According to r2SCAN, L21 MnPd$_2$Sn has a volume per atom of 16.4 Å³ per atom. As measured, MnPd2Sn (Fm-3m) has a volume of 16.25 Å³/atom (diffraction). According to mBEEF, D022 NbPd$_3$ has a volume per atom of 15.0 Å³ per atom. Experimentally, it has a volume of 15.01 Å³/atom (diffraction). According to r2SCAN, monoclinic Hg$_2$Tl$_4$SeTe (P2/m, no. 10) has a volume per atom of 33.0 Å³ per atom. At the HSE06 level, trigonal PbMg$_2$Cl$_6$ (P-31m, no. 162) shows a volume per atom of 25.4 Å³ per atom.